According to DFT-r2SCAN, TiP-type zirconium monoarsenide (P6_3/mmc) has a volume per atom of 20 Å³ per atom. Experimentally, it has a volume of 20.16 Å³/atom (diffraction).
At the DFT-r2SCAN level, zinc-blende AlAs (F-43m) (at 2 GPa) shows a volume per atom of 22 Å³ per atom. In the lab, AlAs (F-43m) at ambient pressure shows a volume of 22.67 Å³/atom (diffraction).